DFT results

- monoclinic ZrGeSi$_{2}$O$_{8}$ (C2/m), (001) in-plane biaxial strain of +1.6%: GLLB-SC direction-averaged hole mass m$_{h}$ (harmonic mean) 1.848 m0
- triclinic Li$_{2}$W$_{2}$O$_{7}$ (P-1), (001) in-plane biaxial strain of -2%: GLLB-SC (remark: doubtful) direction-averaged hole mass m$_{h}$ (harmonic mean) 3.999 m0
- rhombohedral NaY$_{2}$FeO$_{6}$ (R-3): DFT-r2SCAN (remark: doubtful) direction-averaged hole mass m$_{h}$ (harmonic mean) 0.972 m0
- Al6P3As2Sb (C2), +3.6% shear strain between [010] and [001]: GLLB-SC direction-averaged hole mass m$_{h}$ (harmonic mean) 0.324 m0
- Al4TeSe2S (P3), +2% biaxial strain in the (0001) plane, other dimensions held: PBE+D3(BJ) direction-averaged hole mass m$_{h}$ (harmonic mean) 0.463 m0, energy difference ΔE with respect to the unstrained lattice 6.687 meV/atom, average in-plane stress (tensile positive) 2.086 GPa
- HfSiC2 (P63mc), +0.8% biaxial strain in the (0001) plane: DFT-PBE direction-averaged hole mass m$_{h}$ (harmonic mean) 0.462 m0
- orthorhombic Si$_{2}$GeO$_{6}$ (C222), (001) in-plane biaxial strain of +0.75%: DFT-PBEsol (remark: doubtful) direction-averaged hole mass m$_{h}$ (harmonic mean) 2.829 m0
- W2S3Te (P3m1): PBE+D3(BJ) direction-averaged hole mass m$_{h}$ (harmonic mean) 0.768 m0
- orthorhombic BaF2 (Pnma): DFT-PBEsol (remark: doubtful) direction-averaged hole mass m$_{h}$ (harmonic mean) 2.348 m0
- monoclinic TiGe$_{2}$O$_{6}$ (C2), -3% (010) biaxial strain, out-of-plane dimension fixed: DFT-PBE (remark: doubtful) direction-averaged hole mass m$_{h}$ (harmonic mean) 4.260 m0
- GaAl3N4 (P-43m), +0.8% biaxial strain in the (001) plane: DFT-PBEsol direction-averaged hole mass m$_{h}$ (harmonic mean) 0.623 m0, energy difference ΔE with respect to the unstrained lattice 1.068 meV/atom, average in-plane stress (tensile positive) 2.079 GPa
- monoclinic Sn$_{3}$SiO$_{8}$ (C2/m), (001) in-plane biaxial strain of -1%: DFT-PBEsol direction-averaged hole mass m$_{h}$ (harmonic mean) 1.567 m0, energy difference ΔE with respect to the unstrained lattice 2.194 meV/atom, average in-plane stress (tensile positive) -3.064 GPa
- trigonal CaZn$_{2}$PAs (P3m1): DFT-PBEsol direction-averaged hole mass m$_{h}$ (harmonic mean) 0.183 m0
- ilmenite-type MgSnO$_{3}$, pressure: 2.5 GPa: DFT-PBE direction-averaged hole mass m$_{h}$ (harmonic mean) 2.026 m0
- pyrophanite (MnTiO$_{3}$), (0001) in-plane biaxial strain of -4.5%: revTPSS direction-averaged hole mass m$_{h}$ (harmonic mean) 1.933 m0, largest single-site spin moment (m$_{max}$) 4.294 μ_B; vs experimental value: unstrained MnTiO3 (R-3): ordered moment 4.55 μB (powder, for Mn, 4.2 K, neutron diffraction)
- hexagonal SiC (P-6m2), -1% uniaxial deformation along [1-100]: rev-vdW-DF2 (remark: doubtful) direction-averaged hole mass m$_{h}$ (harmonic mean) 0.730 m0; vs experimental value: unstrained SiC (phase not stated): hole mass 1 m_e (mean value)